Calculated properties

Formula; Symmetry; Case; Functional; Remark; Result; experiment
LiMnPO4; Pnma; -2.4% biaxial strain in the (001) plane; PBE; -; net magnetization 0.71 μ_B/atom; -
Ta3NbC4; #156; constrained to the Ta3NbN4 lattice; r2SCAN; -; DOS within ~0.2 eV of E_F 0.637 states/eV per atom; -
LuF3; #164; uniaxial strain ε = -1.2% along [0001]; r2SCAN; -; theoretical band gap 7.19 eV; -
Sn5MgO6; #99; (001) plane strained biaxially by -0.8%; r2SCAN+D3(BJ); -; ε_zz (z normal to the (001) plane) 0.729 %; -
Co2P; Fm-3m; +0.75% biaxial strain in the (001) plane; PET-OMat-S (machine-learned potential); -; wavenumber of the lowest-lying optical phonon at the Brillouin zone centre (negative if imaginary) 281.3 cm⁻¹; -
2H-SiC; #186; uniaxial strain ε = -1.5% along [11-20]; PBEsol; -; low-frequency dielectric constant 10.6; unstrained SiC (hexagonal, P63mc): static permittivity 10 (300 K)
Li3Ni11As7; #6; -; PBE; -; volume 13.4 Å³/atom; -
InGa3Al2N6; P-4m2; -; PBE+D3; -; m_e* 0.19 m_e; -
h-BN; -; +2% (0001) biaxial strain, out-of-plane dimension fixed; rev-vdW-DF2; without LO-TO splitting; ω_max(Γ) 1239 cm⁻¹; unstrained BN (hexagonal, P63/mmc): highest zone-centre phonon 1370 cm⁻¹ (Lorentz oscillator parameters from literature infrared data)
Hg2MgSTe2; #44; -; SevenNet-0 (machine-learned potential); -; ΔH_f -0.46 eV per atom; -
K5AgTe3; #189; -; r2SCAN+rVV10; -; volume 42.4 Å³/atom; -
W3Nb2; C2/m; -; PBEsol; -; average distance from the Nb site to its 8 nearest neighbors 2.768 angstrom; -